Benchmark for C14H8ClNO2 (P212121)

Volume. Calculations give 10.46 Å³/atom with r2SCAN+D4, 10.37 Å³/atom with r2SCAN+D3(BJ), 10.33 Å³/atom with rVV10 and 9.609 Å³/atom with DFT (LDA). In the lab it is 10.99 Å³/atom (294 K, diffraction).